| Compound | Symmetry | System | Theory | Remark | Result | experiment |
|---|---|---|---|---|---|---|
| ordered Ga0.75Al0.25As0.5P0.5 | Cmm2 | - | HISS | - | calculated smallest direct gap 2.180 eV | - |
| Hf2ZrS5Se | Cm | - | HSE06+D3(BJ) | - | calculated band gap 1.36 eV | - |
| Cu3Au-type ZrPt3 | - | - | PET-OMAD-S (machine-learned potential) | - | volume 15.9 Å³ per atom | volume = 15.88 Å³/atom (diffraction) |
| CdZn4Se4Te | R3m | - | Stillinger-Weber (force field) | without LO-TO splitting | highest zone-center phonon frequency 326 cm⁻¹ | - |
| Ag2HgSiTe4 | I-42m | - | DFT (r2SCAN) | - | volume 31.6 Å³ per atom | - |
| NaLiSn2Br6 | R3 | - | HISS+SOC | - | calculated smallest direct gap 3.882 eV; hole mass (harmonic mean over directions) 1.138 m_e; shear modulus (Hill average) 4.11 GPa; Young's modulus (Hill average) 10.70 GPa; elastic constant C11 16.53 GPa; elastic constant C12 9.42 GPa | - |
| Ti2HfCN2 | Imm2 | lattice parameters set to Ti2NbCN2 values | hybrid DFT (HSE06) | - | density of states within about 0.2 eV of the Fermi level 0.268 states/eV per atom | - |
| GaAlBP3 | P3m1 | pressure: 16 GPa | DFT (LDA) | - | volume 15.1 Å³ per atom | - |
| Y3Ir2Zn | P4/mmm | - | DFT (r2SCAN) | - | formation energy -0.75 eV per atom | - |
| CaZn3Se4 | R3m | - | DFT (r2SCAN) | - | calculated band gap 1.80 eV | - |
| YNi2Al | P4/mmm | - | PET-OMat-S (machine-learned potential) | - | lowest optical phonon at the zone centre (negative if imaginary) 120.8 cm⁻¹ | - |
| β-Si3N4 | P63/m | +1.12% shear strain between [0001] and [11-20] | DFT (LDA) | - | calculated smallest direct gap 4.383 eV | unstrained Si3N4 (Fd-3m): band gap = 5.05 eV |
| ordered Ba0.5Sr0.5CdSi0.75Ge0.25 | I4mm | - | PET-OMAD-S (machine-learned potential) | without LO-TO splitting | highest zone-center phonon frequency 233 cm⁻¹ | - |
| TiGe2 | I4/mmm | lattice parameters set to MoGe2 values | PET-OMat-S (machine-learned potential) | - | lowest optical phonon at the zone centre (negative if imaginary) 137.5 cm⁻¹ | - |
| Rb2NaAuO | P4/mmm | - | r²SCANh | - | calculated band gap 1.53 eV | - |
| L21 TiPd2In | - | - | DFT (r2SCAN) | - | density 9.472 g/cm³; mean distance to the nearest neighbour 2.776 Å; lattice constant a 6.410 Å; mean distance from the Pd site to its 8 nearest neighbours 2.776 Å | a = 6.365 Å |